First-principles data

r²SCAN predicts that Sr2AgGa (#160) has a DOS near EF (about ±0.2 eV) of 0.727 states/eV per atom and an average electron speed at the Fermi level of 3.819 10⁵ m/s.
HSE predicts that beta-MoGe2 (I4/mmm) (-2.4% biaxial strain in the (100) plane) has a DOS near EF (about ±0.2 eV) of 0.054 states/eV per atom.
optB86b-vdW predicts that CoNi7 (#225) has a DOS near EF (about ±0.2 eV) of 1.602 states/eV per atom, a near-EF spin polarization of -79.53 % and a largest local magnetic moment (spin contribution) of 1.692 Bohr magnetons.
r²SCAN gives Cr3Pt7 (#12) a DOS near EF (about ±0.2 eV) of 1.001 states/eV per atom, a near-EF spin polarization of 61.16 % and a largest local magnetic moment (spin contribution) of 3.270 Bohr magnetons. In the lab, Cr1.2Pt2.8 (alloy, Cu3Au type, Pm-3m) shows an ordered moment of 2.56 μB (for Cr, 300 K, assuming equal Cr moment on both sites, neutron diffraction plus magnetization).
GGA-PBEsol predicts that HfTiCl6 (#225) has a DOS near EF (about ±0.2 eV) of 0.592 states/eV per atom, a near-EF spin polarization of 76.72 %, a Voigt–Reuss–Hill shear modulus of 25.38 GPa, a Young's modulus (Voigt–Reuss–Hill average) of 64.14 GPa, an elastic modulus C11 of 117.7 GPa and an elastic modulus C12 of 9.02 GPa.
r2SCAN+SOC gives Ti4AuAl3 (P4/mmm) (on the lattice of Ti4AuIn3) a DOS near EF (about ±0.2 eV) of 0.953 states/eV per atom.
GGA-PBEsol predicts that TiPdNi4 (#216) (under uniaxial strain of -1.2% in the [001] direction) has a DOS near EF (about ±0.2 eV) of 1.057 states/eV per atom, an E_strained − E_unstrained of 1.380 meV atom⁻¹ and a uniaxial stress σ (positive in tension) of -3.040 GPa.
r²SCAN gives Mn3Co4Pd (#115) (remark: doubtful: two programs disagree under PBEsol) a DOS near EF (about ±0.2 eV) of 0.416 states/eV per atom and a near-EF spin polarization of -43.35 %.
WC predicts that Hf3TaBi2As2 (#156) has a DOS near EF (about ±0.2 eV) of 0.379 states/eV per atom.
optB86b-vdW predicts that Ni6AgAu (#123) (spin polarization neglected) has a DOS near EF (about ±0.2 eV) of 2.388 states/eV per atom.
vdW-DF-cx predicts that inverse perovskite Sc3InN (uniaxially strained by +1.5% along [001], zero transverse strain) has a DOS near EF (about ±0.2 eV) of 0.480 states/eV per atom, an E_strained − E_unstrained of 2.801 meV atom⁻¹ and a uniaxial stress σ (positive in tension) of 3.223 GPa.
r²SCAN predicts that IrNi7 (#225) (under uniaxial strain of -1.5% in the [001] direction) has a DOS near EF (about ±0.2 eV) of 1.247 states/eV per atom, a near-EF spin polarization of -69.11 % and a largest local magnetic moment (spin contribution) of 0.883 Bohr magnetons.
PBEsol+SOC gives U2Pd2Sn (#127) a DOS near EF (about ±0.2 eV) of 2.530 states/eV per atom, a largest local magnetic moment (spin contribution) of 1.585 Bohr magnetons and a maximum absolute local orbital moment of 2.303 Bohr magnetons. Experiment gives it an ordered moment of 2 μB (for U, 10 K, neutron diffraction).
GGA-PBEsol gives In2CoNiSn2 (#160) (+1.6% (11-20) biaxial strain) a DOS near EF (about ±0.2 eV) of 0.584 states/eV per atom, an E_strained − E_unstrained of 4.622 meV atom⁻¹ and an average in-plane stress (σxx + σyy)/2 (tensile > 0) of 2.415 GPa.
GGA-PBEsol predicts that PdPt5 (#12) (under 2.5 GPa pressure) has a DOS near EF (about ±0.2 eV) of 1.743 states/eV per atom.
HSE gives TiNi6Ga (#123) (constrained to the CoNi6Ga lattice) a DOS near EF (about ±0.2 eV) of 0.473 states/eV per atom.
LDA gives NbMo2Se4Te2 (#187) a DOS near EF (about ±0.2 eV) of 0.521 states/eV per atom and a largest local magnetic moment (spin contribution) of 0.005 Bohr magnetons.
r²SCAN gives IrCo5Ni4 (P3m1) (at 7.5 GPa) a DOS near EF (about ±0.2 eV) of 0.829 states/eV per atom, a near-EF spin polarization of -57.06 % and a largest local magnetic moment (spin contribution) of 1.938 Bohr magnetons.
GGA-PBEsol gives Ti3MoAl2 (#123) a DOS near EF (about ±0.2 eV) of 0.657 states/eV per atom.
HISS gives V6CO2 (P-31m) a DOS near EF (about ±0.2 eV) of 0.482 states/eV per atom.
WC predicts that titanium tritelluride (#11) has a DOS near EF (about ±0.2 eV) of 0.407 states/eV per atom.
GFN1-xTB (tight binding) predicts that Ge4SiC (#156) (-1% (0001) biaxial strain) has a DOS near EF (about ±0.2 eV) of 0.134 states/eV per atom, an E_strained − E_unstrained of 1.733 meV atom⁻¹ and an average in-plane stress (σxx + σyy)/2 (tensile > 0) of -1.383 GPa.
r²SCAN gives GeC (P3m1) a DOS near EF (about ±0.2 eV) of 0.181 states/eV per atom.
MS-PBEl predicts that Mg3Y4Co2 (P2/m) (+1.5% uniaxial strain along [100]) has a DOS near EF (about ±0.2 eV) of 0.779 states/eV per atom.
r2SCAN+rVV10 predicts that YCu2GeP (I4mm) has a DOS near EF (about ±0.2 eV) of 0.442 states/eV per atom.
MS2 gives SrPtGa2Ge (#107) (under 10 GPa pressure) a DOS near EF (about ±0.2 eV) of 0.349 states/eV per atom.
WC predicts that HfRh4Zn2Si (#123) has a DOS near EF (about ±0.2 eV) of 0.220 states/eV per atom.
rSCAN predicts that MgSn3N4 (#221) has a DOS near EF (about ±0.2 eV) of 0.190 states/eV per atom.
PBEsol+D3(BJ)-ATM gives UPd2Al3 (#191) (remark: not the ground state) a DOS near EF (about ±0.2 eV) of 1.368 states/eV per atom, a near-EF spin polarization of 69.38 %, a Voigt–Reuss–Hill shear modulus of 78.16 GPa, a Young's modulus (Voigt–Reuss–Hill average) of 198.6 GPa, an elastic modulus C11 of 231.3 GPa and an elastic modulus C12 of 96.61 GPa.
GGA-PBEsol gives WIrNi4 (#216) (-0.5% (001) biaxial strain) a DOS near EF (about ±0.2 eV) of 1.046 states/eV per atom, an E_strained − E_unstrained of 0.995 meV atom⁻¹ and an average in-plane stress (σxx + σyy)/2 (tensile > 0) of -2.644 GPa.
r²SCAN predicts that hexagonal close-packed ruthenium (under uniaxial strain of -0.75% in the [11-20] direction) has a DOS near EF (about ±0.2 eV) of 0.784 states/eV per atom, an average electron speed at the Fermi level of 6.705 10⁵ m/s, an E_strained − E_unstrained of 1.422 meV atom⁻¹ and a uniaxial stress σ (positive in tension) of -4.123 GPa.
r2SCAN+SOC gives Ti2TaC (#194) (under 10 GPa pressure) a DOS near EF (about ±0.2 eV) of 0.835 states/eV per atom.